Formula, Symmetry, Method, Formation energy per atom [eV per atom], experiment
CsCl-type IrAl, -, r2SCAN, -1.04, "formation enthalpy = -185 kJ/mol (give or take 0.018, by direct synthesis calorimetry)"
triclinic BaBiHf₇O₁₆, P1, r²SCAN0, -3.51, -
monoclinic Pd₁₃Ga₅, C2/m, r2SCAN, -0.56, -
orthorhombic ZrRh₃Ge₂, Pmc2₁, r2SCAN, -0.73, -
pyrite-type rhodium ditelluride, -, PBEsol, -0.44, -
hexagonal GST, P3̄m1, r²SCAN+rVV10, -0.07, "formation enthalpy = -96.16 kJ/mol (layered tetradymite-like, 298 K, silver-saturated, extrapolated from 455-505 K, EMF of galvanic cells)"
BaTm2Se4, Pnma, r2SCAN, -2.30, -
orthorhombic CuGaTeS, I2₁2₁2₁, r²SCAN+rVV10, -0.45, -
KCdGeAs2, P-1, r²SCAN+rVV10, -0.39, -
BaAg7Au8F32, I422, PBE0, -1.32, -
orthorhombic Mn₂B₃, Cmcm, r2SCAN, -0.35, -
monoclinic RbCdGe, P2₁/c, r2SCAN, -0.08, -
tetragonal Ba₃In₂O₆, I4/mmm, r²SCAN+rVV10, -2.48, -
monoclinic Ba₂GaSnN, P2₁/m, r2SCAN, -0.77, -
triclinic Li₈Ta₇WO₂₄, P1, r2SCAN, -2.74, -
BiIn8Ga16Al7O48, C2, r²SCANh, -2.23, -